Calculated properties

Compound; Symmetry; System; Functional; Remark; Result; expt.
TiO2; P42/mnm; on the lattice of HfO2; PBEsol; -; "lowest optical phonon at the zone centre (negative if imaginary) -323.0 cm⁻¹; mean electronic relative permittivity 8.743; long-wavelength refractive index (mean over directions) 2.957"; unstrained TiO2 (rutile, P42/mnm): electronic permittivity = 7.37 (weighted mean over directions), refractive index = 2.9 (larger of the two principal indices)
Y2Sc2InN5; I4/mmm; -; PBE; -; "lattice constant a 3.346 Å; lattice constant c 23.63 Å; density 5.679 g/cm³; mean distance to the nearest neighbour 2.276 Å; shortest distance from In to its first shell of neighbours 2.366 Å; longest distance from In to its first shell of neighbours 2.515 Å"; -
Sr2ZrTaO6; P4/mmm; -; PET-OMat-S (machine-learned potential); -; volume 14.0 Å³ per atom; -
Pb8Se7Te; C2/m, #12; -1% biaxial strain in the (100) plane; MACE-MPA-0 (machine-learned potential); -; "energy relative to the unstrained cell 1.140 meV/atom; mean in-plane stress, positive in tension -0.593 GPa"; -
H3AlO3; P212121; -2% biaxial strain in the (001) plane; LDA; -; mean electron mass 0.44 electron masses; -
silicon(IV) oxide (SiO2); C2, #5; +2.4% shear strain between [100] and [010]; PBEsol; -; "energy relative to the unstrained cell 0.431 meV/atom; shear stress 0.336 GPa"; -
lead metastannate (PbSnO3); R32, #155; -; HSE06@PBE; -; computed smallest direct gap 2.548 eV; PbSnO3 (Fd-3m): band gap = 2.8 eV (powder, UV-vis diffuse reflectance)
TaNb4C5; C2/m, #12; -; PBEsol; -; density of states within about 0.2 eV of the Fermi level 0.346 states/eV per atom; -
HfZr2MoO8; Pmm2, #25; -; PBEsol; -; net moment 0.17 μB per atom; -
Cu2In2S3Se; C2; -; SevenNet-l3i5 (machine-learned potential); -; lowest optical phonon at the zone centre (negative if imaginary) 59.14 cm⁻¹; -
SiGe; C2/m; +0.75% biaxial strain in the (100) plane; PET-OMat-S (machine-learned potential); -; volume 22.2 Å³ per atom; -
YB6; Pm-3m; -; PET-OMat-S (machine-learned potential); -; lowest optical phonon at the zone centre (negative if imaginary) 121.1 cm⁻¹; -
β-tetraphosphorus pentasulfide; -; -0.75% uniaxial strain along [001]; r2SCAN+D3(BJ); doubtful; hole mass (harmonic mean over directions) 1.423 m_e; -
PdAl2; Fm-3m; -; TPSS; -; energy of formation -0.52 eV per atom; -
Zn2AsBr; R3m, #160; -; LDA; without LO-TO splitting; top optical phonon 270 cm⁻¹; -
GeSi3; R3m, #160; +3% biaxial strain in the (0001) plane; PBE; -; volume 22.3 Å³ per atom; -